Simulation summary

We ran PBE on Heusler GaTaNi2 and found that its bulk modulus B is 194 GPa.
When antifluorite Li2O is calculated with PBE, the bulk modulus B is 79 GPa. As measured, Li2O (Fm-3m) has a bulk modulus of 75 GPa (antifluorite (alpha), powder XRD under pressure).
When InCl (Fm-3m, no. 225) is calculated with r2SCAN+rVV10, the bulk modulus B is 24 GPa.
When NaAlGe (P4/nmm) is calculated with r2SCAN, the bulk modulus B is 42 GPa.
We ran r2SCAN+rVV10 on InTlP2 (P-421m, no. 113) and found that its bulk modulus B is 36 GPa.
We ran r2SCAN on NiBaGe3 (I4mm, no. 107) and found that its bulk modulus B is 77 GPa.
We ran r2SCAN on TaSc2LiN4 (I4/mmm, no. 139) (spin-unpolarized) and found that its bulk modulus B is 217 GPa.
We ran r2SCAN on cubic perovskite BeNaF3 and found that its bulk modulus B is 116 GPa.